Relaxed structures from a DFT study of K on Ta's site in Ta3N5 (Cmcm)

They can include metastable forms and reference structures, such as a clean host or a free molecule. Learned potentials proposed many of the starting structures, and made any amorphous part.

A periodic cell (KN100Ta59, charge +2), relaxed in r2SCAN with forces of up to 0.30 eV/Å left:
160
Lattice="5.8084 -5.1308 10.2984 5.8084 -5.1308 -10.2984 13.553 5.1308 0" pbc="T T T"
Ta 15.495 -1.37 -9.696
N 13.559 -1.947 -9.556
N 5.779 -4.644 -9.138
N 15.475 -2.444 -7.759
Ta 9.676 -3.088 -7.715
Ta 13.536 -3.117 -7.748
N 11.624 -2.409 -7.749
N 5.91 -4.736 -6.513
N 9.748 -4.619 -6.394
N 13.567 -4.646 -6.388
N 15.505 0.487 -6.37
Ta 19.341 -1.419 -6.084
N 9.699 -1.928 -5.961
N 17.388 -1.938 -5.952
N 13.548 -1.967 -5.943
N 21.312 -1.9 -5.913
Ta 9.703 -6.445 -5.755
Ta 15.457 -1.356 -5.769
Ta 11.617 -1.345 -5.787
Ta 7.674 -1.418 -5.729
Ta 9.734 -3.653 -4.568
Ta 13.568 -3.751 -4.547
Ta 17.437 -3.686 -4.543
Ta 15.256 1.403 -4.506
N 15.5 -3.152 -4.397
N 11.656 -3.097 -4.41
N 7.869 -2.989 -4.404
N 18.335 0.201 -4.449
N 13.463 1.915 -4.412
N 19.345 -2.862 -4.341
N 17.689 1.095 -4.224
N 9.68 -5.568 -3.941
N 13.555 -5.604 -3.936
N 11.541 -0.458 -3.932
N 15.37 -0.49 -3.928
N 7.643 -0.418 -3.912
K 7.145 -5.112 -3.484
Ta 7.696 -1.98 -2.661
N 15.562 2.443 -2.728
N 11.634 -7.819 -2.611
Ta 9.719 -7.144 -2.576
Ta 13.565 -7.127 -2.584
N 9.712 -2.679 -2.558
N 13.547 -2.723 -2.576
Ta 11.608 -1.993 -2.573
Ta 15.436 -2.007 -2.571
N 11.616 2.494 -2.599
Ta 13.548 3.156 -2.57
N 17.358 -2.724 -2.527
N 21.302 -2.658 -2.534
N 5.761 -2.563 -2.473
Ta 3.927 -1.837 -2.462
Ta 19.279 -2.233 -2.291
N 19.288 -0.522 -1.32
N 9.651 -5.598 -1.248
N 13.544 -5.608 -1.226
N 17.34 -5.601 -1.217
N 21.344 -5.587 -1.225
N 11.658 -0.456 -1.243
N 15.505 -0.477 -1.224
N 3.901 -0.434 -1.196
N 7.777 -0.45 -1.234
N 9.714 -8.276 -0.778
N 13.562 -8.266 -0.77
N 7.726 -3.184 -0.82
N 9.689 1.993 -0.789
N 13.579 1.991 -0.82
Ta 5.781 -3.713 -0.661
Ta 9.664 -3.731 -0.658
N 19.34 -3.289 -0.693
N 3.837 -3.142 -0.738
N 11.614 -3.129 -0.748
N 15.441 -3.138 -0.72
Ta 11.621 1.393 -0.652
Ta 11.649 -8.86 -0.6
Ta 13.516 -3.768 -0.612
Ta 17.309 -3.795 -0.551
Ta 21.385 -3.756 -0.585
Ta 7.747 1.394 -0.649
Ta 15.503 1.361 -0.62
Ta 13.555 3.789 0.549
Ta 9.69 -6.467 0.608
Ta 13.518 -6.485 0.639
Ta 17.426 -6.505 0.635
Ta 11.624 -1.361 0.6
Ta 15.473 -1.367 0.632
Ta 7.739 -1.337 0.564
N 11.608 -7.081 0.747
N 5.809 -1.993 0.721
N 21.292 -1.966 0.73
N 9.667 -1.947 0.722
Ta 3.865 -1.359 0.673
Ta 19.363 -1.359 0.688
N 11.63 3.167 0.734
N 15.479 -7.106 0.753
N 17.421 -1.964 0.772
N 13.547 -1.942 0.771
N 15.485 3.19 0.764
N 21.34 -4.651 1.235
N 5.819 -4.647 1.19
N 9.684 -4.62 1.208
N 13.522 -4.634 1.23
N 3.865 0.495 1.229
N 7.71 0.494 1.207
N 11.588 0.502 1.195
N 15.493 0.508 1.215
N 17.383 -4.651 1.262
N 9.655 -7.565 2.536
Ta 9.68 -3.059 2.521
Ta 11.548 1.999 2.529
N 13.552 2.695 2.528
N 13.547 -7.561 2.577
Ta 5.845 -3.102 2.556
Ta 13.533 -3.103 2.592
Ta 17.402 -3.076 2.593
Ta 21.321 -3.141 2.589
N 3.89 -2.427 2.552
N 7.743 -2.398 2.562
N 11.606 -2.383 2.563
N 15.478 -2.401 2.585
N 19.381 -2.392 2.569
Ta 15.542 2.022 2.557
Ta 11.633 -8.277 2.664
N 5.864 -4.642 3.889
N 9.677 -4.586 3.872
N 13.561 -4.618 3.93
N 17.41 -4.608 3.926
N 11.591 0.521 3.926
N 15.471 0.549 3.936
N 11.561 -7.039 4.309
Ta 9.707 -6.392 4.356
N 5.812 -1.984 4.38
N 9.678 -1.999 4.409
N 13.536 -1.906 4.371
N 17.421 -1.906 4.384
N 21.35 -2.042 4.489
Ta 7.75 -1.361 4.522
Ta 11.612 -1.329 4.541
Ta 15.466 -1.305 4.537
Ta 19.365 -1.333 4.497
Ta 13.52 -3.741 5.722
Ta 9.678 -3.753 5.785
Ta 17.317 -3.761 5.761
Ta 5.811 -3.739 5.761
Ta 15.464 1.462 5.784
N 7.749 -3.17 5.902
N 3.856 -3.148 5.911
N 11.601 -3.12 5.904
N 15.444 -3.098 5.903
N 9.691 -5.712 6.264
N 19.344 -0.486 6.329
N 11.682 -0.422 6.374
N 15.407 -0.407 6.372
N 9.681 -2.714 7.706
N 13.541 -2.634 7.733
Ta 11.624 -1.976 7.713
Ta 15.47 -1.961 7.716
N 19.409 -0.457 9.018
N 11.617 -3.127 9.53
Ta 9.689 -3.682 9.725

A periodic cell (KN100Ta59, charge +4), relaxed in r2SCAN with forces of up to 0.17 eV/Å left:
160
Lattice="5.8084 -5.1308 10.2984 5.8084 -5.1308 -10.2984 13.553 5.1308 0" pbc="T T T"
Ta 15.471 -1.38 -9.685
N 13.509 -1.958 -9.513
N 5.803 -4.675 -9.099
Ta 9.621 -3.171 -7.702
Ta 13.492 -3.113 -7.718
N 15.435 -2.476 -7.743
N 11.516 -2.392 -7.652
Ta 5.786 -3.273 -7.57
N 13.58 -4.646 -6.373
N 15.533 0.486 -6.355
N 5.857 -4.759 -6.345
N 9.855 -4.682 -6.349
Ta 19.341 -1.493 -6.114
N 17.386 -1.929 -5.964
N 21.328 -1.924 -5.956
N 13.516 -1.918 -5.938
Ta 9.719 -6.543 -5.788
Ta 15.452 -1.353 -5.773
N 9.514 -2.051 -5.719
Ta 11.607 -1.358 -5.747
N 8.414 -2.711 -4.825
Ta 9.994 -3.864 -4.483
Ta 13.648 -3.796 -4.531
Ta 17.455 -3.688 -4.536
Ta 15.243 1.396 -4.487
N 11.759 -3.129 -4.389
N 15.527 -3.144 -4.395
N 19.362 -2.849 -4.386
N 13.45 1.901 -4.388
N 7.508 -0.385 -3.972
N 17.558 0.735 -3.957
N 9.692 -5.679 -3.904
N 13.586 -5.626 -3.923
K 7.12 -4.726 -3.87
N 11.521 -0.476 -3.918
N 15.296 -0.506 -3.935
N 18.209 -0.149 -3.753
N 15.593 2.455 -2.733
N 11.63 -7.861 -2.596
Ta 13.555 -7.152 -2.563
N 9.72 -2.735 -2.578
N 13.557 -2.715 -2.562
N 5.888 -2.525 -2.56
Ta 15.448 -2.009 -2.561
Ta 7.796 -1.817 -2.615
N 11.61 2.498 -2.576
Ta 13.554 3.156 -2.556
Ta 9.703 -7.197 -2.547
N 17.389 -2.705 -2.54
N 21.3 -2.699 -2.549
Ta 11.633 -1.989 -2.53
Ta 4.011 -1.822 -2.472
Ta 19.328 -2.16 -2.341
N 19.42 -0.475 -1.351
N 9.666 -5.629 -1.229
N 13.53 -5.621 -1.215
N 17.333 -5.599 -1.192
N 21.3 -5.594 -1.209
N 11.642 -0.45 -1.241
N 15.551 -0.47 -1.246
N 3.976 -0.429 -1.192
N 7.846 -0.429 -1.25
N 13.553 -8.279 -0.757
N 3.901 -3.143 -0.794
N 7.779 -3.13 -0.799
N 9.672 1.999 -0.766
N 13.59 1.975 -0.813
N 9.701 -8.31 -0.747
Ta 5.866 -3.704 -0.674
N 19.35 -3.221 -0.722
N 11.624 -3.134 -0.741
N 15.461 -3.141 -0.727
Ta 11.617 1.404 -0.652
Ta 15.542 1.374 -0.655
Ta 11.641 -8.869 -0.568
Ta 9.686 -3.763 -0.644
Ta 13.533 -3.773 -0.609
Ta 17.341 -3.773 -0.57
Ta 21.36 -3.764 -0.568
Ta 7.73 1.431 -0.61
Ta 9.704 -6.488 0.629
Ta 13.492 -6.487 0.647
Ta 7.759 -1.353 0.607
Ta 11.63 -1.353 0.61
Ta 15.5 -1.364 0.614
Ta 13.561 3.757 0.557
Ta 17.376 -6.487 0.65
N 5.832 -1.984 0.722
N 9.687 -1.949 0.73
N 13.562 -1.93 0.747
Ta 3.888 -1.375 0.656
Ta 19.387 -1.367 0.683
N 11.611 3.178 0.744
N 15.512 3.175 0.738
N 11.604 -7.113 0.762
N 15.449 -7.128 0.789
N 17.44 -1.96 0.764
N 21.304 -1.979 0.75
N 21.296 -4.666 1.247
N 5.851 -4.638 1.162
N 9.714 -4.632 1.222
N 13.52 -4.628 1.234
N 3.812 0.475 1.25
N 7.665 0.498 1.21
N 11.585 0.504 1.195
N 15.53 0.505 1.183
N 17.385 -4.637 1.261
Ta 5.864 -3.125 2.548
Ta 9.7 -3.059 2.521
N 3.917 -2.444 2.543
N 7.761 -2.378 2.545
Ta 11.521 1.987 2.53
Ta 15.555 1.992 2.528
N 13.557 2.64 2.49
N 9.657 -7.609 2.561
N 13.506 -7.589 2.618
Ta 21.314 -3.161 2.595
Ta 17.401 -3.081 2.593
Ta 13.547 -3.045 2.563
N 11.614 -2.359 2.563
N 15.494 -2.371 2.574
N 19.375 -2.392 2.566
N 5.873 -4.66 3.884
N 9.643 -4.574 3.879
N 17.34 -4.636 3.934
N 13.568 -4.534 3.901
N 11.58 0.526 3.932
N 15.492 0.533 3.921
N 11.493 -7.067 4.37
Ta 9.649 -6.384 4.355
Ta 13.288 -6.392 4.431
N 5.838 -2.024 4.381
N 9.682 -2 4.405
N 13.54 -1.895 4.373
N 17.42 -1.939 4.4
N 21.329 -2.049 4.497
Ta 7.76 -1.382 4.524
Ta 11.612 -1.323 4.545
Ta 15.479 -1.307 4.54
Ta 19.358 -1.343 4.5
Ta 13.512 -3.685 5.747
Ta 5.822 -3.759 5.774
Ta 17.31 -3.766 5.768
Ta 9.677 -3.745 5.789
Ta 15.472 1.449 5.771
N 3.865 -3.174 5.9
N 7.754 -3.168 5.909
N 11.588 -3.08 5.909
N 15.442 -3.099 5.922
N 9.686 -5.706 6.257
N 19.343 -0.499 6.335
N 11.696 -0.413 6.388
N 15.411 -0.409 6.378
N 9.676 -2.724 7.73
N 13.529 -2.64 7.738
Ta 11.613 -1.965 7.722
Ta 15.469 -1.957 7.728
N 19.399 -0.468 9.042
N 11.603 -3.118 9.548
Ta 9.678 -3.676 9.729

A periodic cell (KN100Ta59, charge -3, atomic moments summing to 0.8 μB), relaxed in r2SCAN:
160
Lattice="5.8084 -5.1308 10.2984 5.8084 -5.1308 -10.2984 13.553 5.1308 0" pbc="T T T"
Ta 15.489 -1.372 -9.674
N 13.55 -1.966 -9.545
N 5.813 -4.652 -9.152
Ta 9.683 -3.109 -7.71
Ta 13.55 -3.113 -7.724
N 11.632 -2.424 -7.73
N 15.475 -2.438 -7.747
N 5.805 -4.757 -6.615
N 9.691 -4.641 -6.367
N 13.548 -4.646 -6.371
N 15.473 0.488 -6.37
N 17.411 -2.024 -5.968
N 21.302 -2.014 -5.96
Ta 19.358 -1.368 -6.027
N 13.572 -1.968 -5.911
N 9.715 -1.948 -5.945
Ta 9.656 -6.489 -5.757
Ta 11.629 -1.37 -5.763
Ta 15.51 -1.359 -5.757
Ta 7.718 -1.422 -5.707
Ta 17.423 -3.79 -4.551
Ta 13.567 -3.755 -4.53
Ta 9.699 -3.722 -4.516
Ta 15.48 1.402 -4.521
N 15.49 -3.152 -4.387
N 11.645 -3.14 -4.385
N 13.536 1.989 -4.394
N 19.363 -3.397 -4.317
N 3.71 -2.979 -4.341
N 7.918 -2.971 -4.338
K 5.821 -4 -4.197
N 19.305 -1.108 -4.097
N 9.629 -5.608 -3.922
N 13.55 -5.609 -3.924
N 11.627 -0.481 -3.914
N 15.542 -0.483 -3.921
N 7.706 -0.428 -3.881
N 11.61 -7.815 -2.591
Ta 9.671 -7.146 -2.576
Ta 13.553 -7.145 -2.572
N 13.573 -2.723 -2.56
Ta 3.873 -1.982 -2.578
Ta 7.758 -1.98 -2.572
Ta 11.636 -2.025 -2.555
Ta 15.507 -2.027 -2.575
N 11.604 2.398 -2.569
Ta 13.543 3.105 -2.571
N 17.403 -2.784 -2.528
N 21.317 -2.766 -2.537
N 9.746 -2.717 -2.509
Ta 19.364 -2.115 -2.478
N 15.431 2.416 -2.517
N 5.813 -2.405 -2.327
N 19.367 -0.477 -1.294
N 9.684 -5.622 -1.22
N 13.556 -5.62 -1.222
N 17.42 -5.628 -1.22
N 21.31 -5.621 -1.226
N 3.773 -0.46 -1.194
N 7.849 -0.461 -1.188
N 11.631 -0.499 -1.22
N 15.478 -0.497 -1.229
N 13.548 -8.279 -0.763
N 3.85 -3.178 -0.751
N 9.678 1.973 -0.754
N 9.692 -8.29 -0.748
N 7.773 -3.171 -0.741
N 11.643 -3.169 -0.725
N 15.482 -3.165 -0.732
N 19.362 -3.232 -0.661
N 13.526 1.954 -0.745
Ta 11.616 -8.898 -0.625
Ta 9.693 -3.769 -0.621
Ta 13.561 -3.779 -0.604
Ta 17.409 -3.783 -0.61
Ta 21.32 -3.777 -0.607
Ta 5.81 -3.709 -0.649
Ta 7.749 1.377 -0.607
Ta 11.607 1.352 -0.618
Ta 15.479 1.364 -0.638
Ta 9.694 -6.51 0.638
Ta 13.542 -6.518 0.639
Ta 17.419 -6.511 0.627
Ta 3.862 -1.363 0.617
Ta 7.762 -1.37 0.622
Ta 11.619 -1.401 0.627
Ta 15.483 -1.385 0.617
Ta 19.363 -1.368 0.619
Ta 13.546 3.754 0.583
N 5.812 -1.962 0.744
N 11.62 -7.097 0.757
N 15.489 -7.109 0.762
N 9.687 -1.984 0.777
N 13.555 -1.976 0.783
N 17.422 -1.973 0.756
N 21.297 -1.968 0.756
N 11.609 3.152 0.756
N 15.482 3.155 0.754
N 9.697 -4.662 1.239
N 13.561 -4.663 1.236
N 17.392 -4.669 1.248
N 21.323 -4.663 1.242
N 5.807 -4.647 1.204
N 3.893 0.48 1.241
N 7.726 0.484 1.242
N 11.573 0.455 1.215
N 15.496 0.46 1.216
N 19.348 -2.419 2.543
Ta 15.511 1.981 2.548
N 13.548 2.575 2.485
Ta 11.615 -8.253 2.626
N 9.666 -7.576 2.572
N 13.57 -7.572 2.575
Ta 5.803 -3.118 2.56
Ta 9.669 -3.145 2.593
Ta 13.555 -3.143 2.597
Ta 17.424 -3.12 2.569
Ta 21.295 -3.11 2.578
N 11.614 -2.464 2.586
N 3.881 -2.442 2.553
N 7.739 -2.435 2.575
N 15.491 -2.446 2.577
Ta 11.583 1.981 2.553
N 5.795 -4.641 3.914
N 9.631 -4.649 3.942
N 13.591 -4.646 3.943
N 17.448 -4.65 3.928
N 11.582 0.454 3.914
N 15.529 0.456 3.915
N 11.618 -7.015 4.293
N 21.268 -1.952 4.344
N 5.793 -1.957 4.377
N 9.665 -1.952 4.378
N 17.428 -1.982 4.376
N 13.553 -1.946 4.379
Ta 7.729 -1.366 4.532
Ta 11.604 -1.392 4.531
Ta 15.498 -1.391 4.529
Ta 19.36 -1.363 4.525
Ta 9.708 -6.554 4.59
Ta 9.67 -3.762 5.744
Ta 13.551 -3.764 5.748
Ta 15.497 1.342 5.749
Ta 5.8 -3.756 5.76
Ta 17.426 -3.768 5.768
N 7.734 -3.156 5.907
N 11.612 -3.155 5.904
N 15.49 -3.165 5.907
N 3.874 -3.149 5.908
N 9.721 -5.561 6.412
N 11.569 -0.5 6.376
N 15.543 -0.502 6.374
N 19.354 -0.476 6.365
N 9.672 -2.688 7.731
N 13.552 -2.681 7.732
Ta 11.61 -2.028 7.724
Ta 15.489 -2.025 7.726
N 19.348 -0.49 9.038
N 11.613 -3.175 9.536
Ta 9.669 -3.754 9.693

A periodic cell (KN100Ta59, charge -1, atomic moments summing to 0.7 μB), relaxed in r2SCAN with forces of up to 0.28 eV/Å left:
160
Lattice="5.8084 -5.1308 10.2984 5.8084 -5.1308 -10.2984 13.553 5.1308 0" pbc="T T T"
Ta 15.488 -1.386 -9.684
N 13.551 -1.97 -9.548
N 5.813 -4.663 -9.161
Ta 9.679 -3.109 -7.723
Ta 13.538 -3.117 -7.73
N 15.475 -2.45 -7.749
N 11.626 -2.418 -7.734
N 5.812 -4.66 -6.549
N 9.693 -4.637 -6.384
N 13.541 -4.644 -6.379
N 15.466 0.493 -6.382
Ta 19.358 -1.337 -6.281
N 17.434 -1.96 -5.994
N 21.282 -1.96 -5.991
N 9.705 -1.965 -5.935
N 13.57 -1.965 -5.916
Ta 9.658 -6.462 -5.773
Ta 11.621 -1.371 -5.768
Ta 15.502 -1.337 -5.774
Ta 7.71 -1.427 -5.714
Ta 17.366 -3.788 -4.552
Ta 13.544 -3.754 -4.538
Ta 9.662 -3.71 -4.518
Ta 15.509 1.413 -4.523
N 15.502 -3.167 -4.401
N 11.633 -3.146 -4.397
N 3.78 -3.027 -4.369
N 7.839 -3.022 -4.364
N 13.54 1.986 -4.406
N 19.359 -3.118 -4.337
N 19.353 -1.721 -4.276
K 5.814 -4.399 -3.976
N 9.6 -5.61 -3.937
N 13.546 -5.606 -3.932
N 11.617 -0.478 -3.923
N 15.564 -0.484 -3.936
N 7.706 -0.439 -3.892
N 11.604 -7.806 -2.606
Ta 9.676 -7.126 -2.565
Ta 13.556 -7.142 -2.581
N 13.57 -2.711 -2.58
Ta 3.897 -2.003 -2.617
Ta 7.736 -2.002 -2.609
Ta 11.625 -2.024 -2.576
Ta 15.495 -2.007 -2.57
N 11.602 2.41 -2.582
Ta 13.548 3.095 -2.593
N 9.727 -2.724 -2.542
N 17.41 -2.736 -2.522
N 21.305 -2.728 -2.524
N 15.451 2.408 -2.549
N 5.814 -2.474 -2.355
Ta 19.361 -2.175 -2.243
N 19.358 -0.486 -1.293
N 9.68 -5.62 -1.223
N 13.552 -5.618 -1.232
N 17.399 -5.628 -1.225
N 21.327 -5.622 -1.231
N 3.801 -0.47 -1.214
N 7.822 -0.473 -1.202
N 11.625 -0.498 -1.233
N 15.47 -0.496 -1.233
N 9.701 -8.293 -0.755
N 13.552 -8.281 -0.778
N 3.853 -3.185 -0.764
N 7.77 -3.177 -0.75
N 9.675 1.971 -0.769
N 13.532 1.954 -0.774
N 11.632 -3.162 -0.747
N 15.466 -3.167 -0.742
Ta 15.485 1.371 -0.655
Ta 11.632 -8.899 -0.631
Ta 9.684 -3.763 -0.624
Ta 13.54 -3.783 -0.613
Ta 17.351 -3.808 -0.581
Ta 21.374 -3.798 -0.581
Ta 5.809 -3.682 -0.621
N 19.358 -3.279 -0.615
Ta 7.747 1.361 -0.618
Ta 11.608 1.353 -0.642
Ta 13.546 3.761 0.527
Ta 9.696 -6.502 0.643
Ta 13.544 -6.518 0.628
Ta 17.416 -6.529 0.626
Ta 3.861 -1.359 0.591
Ta 7.764 -1.372 0.608
Ta 11.615 -1.402 0.61
Ta 15.475 -1.384 0.616
N 11.621 -7.097 0.738
N 15.489 -7.116 0.747
N 5.812 -1.984 0.738
Ta 19.358 -1.366 0.708
N 11.609 3.15 0.736
N 15.488 3.157 0.733
N 9.684 -1.987 0.769
N 13.549 -1.976 0.774
N 17.414 -1.976 0.758
N 21.295 -1.968 0.753
N 9.702 -4.657 1.232
N 13.548 -4.66 1.225
N 17.364 -4.676 1.249
N 21.348 -4.673 1.244
N 5.81 -4.65 1.22
N 3.89 0.478 1.226
N 7.723 0.48 1.232
N 11.568 0.455 1.201
N 15.507 0.463 1.204
N 13.55 2.569 2.417
N 3.884 -2.45 2.549
N 19.345 -2.418 2.546
Ta 11.554 1.965 2.522
Ta 15.55 1.972 2.519
Ta 11.621 -8.219 2.623
N 9.662 -7.568 2.561
N 13.577 -7.563 2.561
Ta 5.814 -3.113 2.581
Ta 9.668 -3.143 2.596
Ta 13.547 -3.148 2.591
Ta 17.406 -3.121 2.576
Ta 21.307 -3.107 2.578
N 11.613 -2.451 2.583
N 7.741 -2.431 2.575
N 15.482 -2.433 2.576
N 5.804 -4.641 3.916
N 9.617 -4.645 3.938
N 13.604 -4.645 3.938
N 17.434 -4.647 3.923
N 11.575 0.477 3.923
N 15.536 0.478 3.923
N 11.618 -6.952 4.24
N 5.789 -1.956 4.38
N 17.422 -1.97 4.373
N 21.274 -1.965 4.352
N 9.671 -1.945 4.382
N 13.551 -1.942 4.371
Ta 7.733 -1.362 4.526
Ta 11.612 -1.39 4.519
Ta 15.486 -1.387 4.522
Ta 19.362 -1.367 4.533
Ta 9.719 -6.556 4.584
Ta 9.674 -3.764 5.738
Ta 13.552 -3.766 5.739
Ta 15.549 1.347 5.745
Ta 5.813 -3.757 5.759
Ta 17.425 -3.764 5.762
N 3.858 -3.168 5.899
N 7.737 -3.158 5.901
N 11.614 -3.138 5.894
N 15.487 -3.143 5.899
N 9.734 -5.572 6.401
N 11.654 -0.472 6.377
N 15.451 -0.472 6.375
N 19.36 -0.477 6.358
N 9.676 -2.681 7.718
N 13.55 -2.688 7.723
Ta 11.616 -2.032 7.723
Ta 15.478 -2.03 7.723
N 19.358 -0.483 9.005
N 11.615 -3.17 9.525
Ta 9.674 -3.762 9.676

A periodic cell (KN100Ta59, charge +1, atomic moments summing to 0.7 μB), relaxed in r2SCAN with forces of up to 0.35 eV/Å left:
160
Lattice="5.8084 -5.1308 10.2984 5.8084 -5.1308 -10.2984 13.553 5.1308 0" pbc="T T T"
Ta 15.496 -1.374 -9.694
N 13.56 -1.954 -9.563
N 5.762 -4.635 -9.152
Ta 13.544 -3.122 -7.751
N 11.63 -2.413 -7.753
N 15.476 -2.439 -7.766
Ta 9.687 -3.088 -7.727
N 6.002 -4.701 -6.595
N 13.571 -4.656 -6.389
N 9.742 -4.619 -6.397
N 15.488 0.468 -6.381
N 17.365 -1.984 -5.956
N 9.713 -1.928 -5.966
Ta 19.29 -1.297 -5.983
N 13.547 -1.987 -5.941
N 21.275 -1.881 -5.878
Ta 9.678 -6.444 -5.756
Ta 15.452 -1.372 -5.777
Ta 11.624 -1.344 -5.781
Ta 7.69 -1.418 -5.724
Ta 9.736 -3.657 -4.574
Ta 17.435 -3.699 -4.551
Ta 13.567 -3.761 -4.549
N 18.355 0.196 -4.519
Ta 15.33 1.354 -4.51
N 15.496 -3.167 -4.384
N 11.658 -3.102 -4.404
N 7.882 -2.982 -4.402
N 13.505 1.938 -4.415
N 19.328 -2.894 -4.308
N 17.662 1.109 -4.245
N 9.681 -5.565 -3.938
N 13.556 -5.614 -3.935
N 11.569 -0.457 -3.929
N 15.337 -0.51 -3.926
N 7.659 -0.416 -3.907
K 7.158 -5.07 -3.395
N 15.571 2.414 -2.706
N 11.634 -7.813 -2.61
Ta 9.715 -7.142 -2.579
Ta 13.57 -7.136 -2.584
N 13.546 -2.732 -2.57
Ta 7.715 -1.973 -2.648
Ta 11.614 -1.996 -2.567
Ta 15.434 -2.019 -2.557
N 11.628 2.484 -2.597
Ta 13.575 3.13 -2.583
N 9.72 -2.686 -2.548
N 17.35 -2.728 -2.515
N 21.296 -2.645 -2.527
Ta 3.955 -1.899 -2.484
N 5.803 -2.561 -2.434
Ta 19.27 -2.23 -2.285
N 19.289 -0.526 -1.286
N 9.648 -5.597 -1.248
N 13.558 -5.609 -1.233
N 17.347 -5.607 -1.217
N 21.348 -5.59 -1.229
N 3.898 -0.467 -1.21
N 7.794 -0.456 -1.222
N 11.652 -0.462 -1.235
N 15.511 -0.481 -1.213
N 9.713 -8.28 -0.782
N 13.569 -8.277 -0.775
N 7.741 -3.185 -0.789
N 9.695 1.989 -0.789
N 13.581 1.985 -0.816
N 19.339 -3.295 -0.693
N 3.849 -3.154 -0.728
N 11.621 -3.131 -0.737
N 15.442 -3.144 -0.712
Ta 11.651 -8.876 -0.623
Ta 13.52 -3.771 -0.607
Ta 21.383 -3.762 -0.588
Ta 5.793 -3.714 -0.635
Ta 9.674 -3.737 -0.647
Ta 7.754 1.389 -0.645
Ta 11.629 1.389 -0.643
Ta 15.502 1.363 -0.614
Ta 17.308 -3.798 -0.55
Ta 9.694 -6.473 0.607
Ta 13.535 -6.491 0.63
Ta 17.428 -6.51 0.629
Ta 11.63 -1.358 0.614
Ta 15.474 -1.352 0.649
Ta 7.744 -1.349 0.579
Ta 13.55 3.792 0.564
N 11.617 -7.069 0.727
N 15.491 -7.118 0.736
N 5.806 -1.993 0.738
N 21.291 -1.969 0.734
N 9.675 -1.948 0.742
Ta 3.859 -1.369 0.665
Ta 19.363 -1.356 0.692
N 11.628 3.162 0.732
N 17.421 -1.967 0.776
N 13.552 -1.944 0.779
N 15.478 3.184 0.768
N 21.341 -4.653 1.232
N 5.817 -4.65 1.214
N 9.695 -4.627 1.217
N 13.534 -4.639 1.231
N 3.869 0.487 1.223
N 7.715 0.489 1.21
N 11.61 0.503 1.204
N 15.471 0.517 1.231
N 17.38 -4.658 1.265
N 9.661 -7.562 2.526
Ta 9.682 -3.07 2.533
Ta 11.578 2.019 2.546
Ta 11.653 -8.235 2.63
N 13.572 -7.531 2.562
Ta 5.825 -3.098 2.577
Ta 13.543 -3.108 2.597
Ta 17.407 -3.081 2.596
Ta 21.324 -3.135 2.585
N 3.868 -2.42 2.571
N 7.74 -2.412 2.569
N 11.612 -2.4 2.572
N 15.485 -2.4 2.592
N 19.382 -2.402 2.575
Ta 15.489 2.058 2.589
N 13.534 2.759 2.573
N 5.851 -4.646 3.903
N 9.672 -4.604 3.882
N 13.586 -4.618 3.934
N 17.432 -4.61 3.929
N 11.612 0.505 3.921
N 15.447 0.558 3.943
N 11.582 -7.026 4.288
Ta 9.716 -6.415 4.362
N 5.804 -1.977 4.388
N 9.68 -2.009 4.412
N 13.544 -1.911 4.38
N 17.428 -1.906 4.385
N 21.358 -2.045 4.465
Ta 7.747 -1.37 4.524
Ta 19.382 -1.353 4.517
Ta 11.616 -1.337 4.543
Ta 15.474 -1.302 4.545
Ta 13.539 -3.739 5.726
Ta 9.683 -3.767 5.789
Ta 17.36 -3.751 5.768
Ta 5.806 -3.745 5.76
Ta 15.445 1.468 5.786
N 7.749 -3.182 5.903
N 3.848 -3.148 5.913
N 11.608 -3.141 5.906
N 15.469 -3.102 5.902
N 9.704 -5.73 6.268
N 19.363 -0.484 6.343
N 11.67 -0.438 6.375
N 15.42 -0.409 6.376
N 9.686 -2.725 7.705
N 13.551 -2.64 7.729
Ta 11.628 -1.988 7.71
Ta 15.485 -1.97 7.714
N 19.42 -0.468 9.017
N 11.622 -3.144 9.524
Ta 9.694 -3.718 9.706
